Calculations on Na3LaO3 (space group P-31m) with r²SCAN yield an enthalpy of formation of -2.1 eV/atom. With r²SCAN, we obtain for YFe4Ge2 (space group Pnnm) a G-modulus of 66 GPa and a Young's modulus of 166 GPa. Experimentally, LiTaO3 (R3c) has a volume of 10.57 Å³/atom (293 K, diffraction). With r2SCAN+U, we obtain for LiNbO3-type lithium metatantalate a cell volume per atom of 11 Å³ per atom. Calculations on a pyrite-type osmium(IV) sulfide(110) slab with r²SCAN yield a surface energy σ of 1.8 J m-2. Calculations on Ba3Ga3NbSi2O14 (space group P321) with derived from the RPA on formation and cohesion (on r2SCAN's orbitals) yield a ΔE_f per O atom (RPA) of -4.76 eV. With r²SCAN, we obtain for hexagonal Mn4Sb3As (space group P-6m2) an enthalpy of formation of -0.3 eV/atom. With r²SCAN, we obtain for hexagonal GaNi4La (space group P-6m2) an exothermicity of the N2 uptake reaction of 3.60 eV per molecule and a N2 uptake by weight in the first reaction step of 2.8 %. With the RPA on a reaction (on r2SCAN's orbitals), we obtain for monoclinic NaAsTe2 (space group C2) a RPA energy change for loss of Te as the solid element of 0.03 eV per Te atom. With r2SCAN+U, we obtain for trigonal Mn2BaF6 (space group P-31m) (remark: the magnetic order is undecided) a largest atomic magnetic moment of 4.27 μB, a volume magnetization μ_0M of 0.77 T and an energy gain of the FM state over the most stable alternative spin configuration of 0.0 meV per magnetic atom. With r²SCAN, we obtain for tetragonal Ni2YSi2 (space group I4/mmm) a calculated band gap of 0.0 eV. Calculations on trigonal Zn2Ag2Ca3P4 (space group P-3m1) with r²SCAN yield an incompressibility of 70 GPa. With r²SCAN, we obtain for AlV4C3 MAX phase an enthalpy of formation of -0.6 eV/atom.